{"compound": "PdPtSi2", "space_group": "P4mm, tetragonal", "system": "uniaxial strain ε = -1% along [100]", "method": "PBEsol", "volume per atom [Å3/atom]": 14}
{"compound": "PtPd2Zn6", "space_group": "C2/m, monoclinic", "system": "-2.25% equibiaxial strain in (001)", "method": "SevenNet-l3i5 (machine-learned potential)", "volume per atom [Å3/atom]": 15}
{"compound": "Mg2CdZnO4", "space_group": "Cmmm, orthorhombic", "method": "PBEsol", "volume per atom [Å3/atom]": 10}
{"compound": "Pb2H2Cl4", "space_group": "P21/c, monoclinic", "method": "rVV10", "volume per atom [Å3/atom]": 26}
{"compound": "C8H6Se2", "space_group": "P21/c, monoclinic", "method": "PET-OMat-S+D3(BJ) (machine-learned potential)", "volume per atom [Å3/atom]": 12}
{"compound": "W2FeB2", "space_group": "P4/mbm, tetragonal", "method": "TPSS", "volume per atom [Å3/atom]": 10}
{"compound": "A-type yttria", "method": "SevenNet-0 (machine-learned potential)", "volume per atom [Å3/atom]": 14, "lab value": "Y2O3 (Ia-3): volume = 14.81 Å³/atom (diffraction)"}
{"compound": "Rb3FeH6", "space_group": "Fm-3m, cubic", "method": "r2SCAN", "volume per atom [Å3/atom]": 16}
{"compound": "Ca3In3Sn2VO14", "space_group": "P321, trigonal", "method": "PBEsol", "volume per atom [Å3/atom]": 14}
{"compound": "BaPbCoGe2", "space_group": "I4mm", "method": "r2SCAN", "volume per atom [Å3/atom]": 23}
{"compound": "wurtzite indium antimonide", "system": "uniaxial strain ε = +2.4% along [0001]", "method": "MS-PBEl", "volume per atom [Å3/atom]": 36, "lab value": "unstrained InSb (F-43m): volume = 33.85 Å³/atom (diffraction)"}
{"compound": "Co5Ni3Pt2", "space_group": "Amm2, orthorhombic", "method": "PET-OMat-S (machine-learned potential)", "volume per atom [Å3/atom]": 12}
{"compound": "Ti3Au3Zn3Al2Ga", "space_group": "P-1, triclinic", "system": "P-1 chemical order, 56% hetero-pairs", "method": "PBEsol", "volume per atom [Å3/atom]": 15}
{"compound": "kesterite Cu2ZnGeTe4", "system": "under an applied pressure of 3 GPa", "method": "PBEsol", "volume per atom [Å3/atom]": 25}
{"compound": "Zr4Pt4SiGe3", "space_group": "Pm, monoclinic", "method": "r2SCAN", "volume per atom [Å3/atom]": 17}
{"compound": "Y2PdZnO6", "space_group": "R-3, rhombohedral", "method": "r2SCAN", "volume per atom [Å3/atom]": 12}